Benchmark for YHg2 (P6/mmm)

### Lattice constant a
| source | value | notes |
|---|---|---|
| r2SCAN | 4.857 Å | calculated |
| expt. | 4.771 Å | diffraction |

### Volume
| source | value | notes |
|---|---|---|
| MS2 | 23.43 Å³/atom | calculated |
| HSE06 | 24.07 Å³/atom | calculated |
| PET-OMat-S (machine-learned potential) | 24.65 Å³/atom | calculated |
| PET-MAD-S 1.6 (machine-learned potential) | 23.91 Å³/atom | calculated |
| r2SCAN | 23.84 Å³/atom | calculated |
| LDA | 22.23 Å³/atom | calculated |
| r2SCAN+rVV10 | 23.37 Å³/atom | calculated |
| r2SCAN-L | 24.26 Å³/atom | calculated |
| PBEsol | 23 Å³/atom | calculated |
| PBE | 24.42 Å³/atom | calculated |
| expt. | 23.23 Å³/atom | diffraction |

### Lattice constant c
| source | value | notes |
|---|---|---|
| r2SCAN | 3.507 Å | calculated |
| expt. | 3.536 Å | diffraction |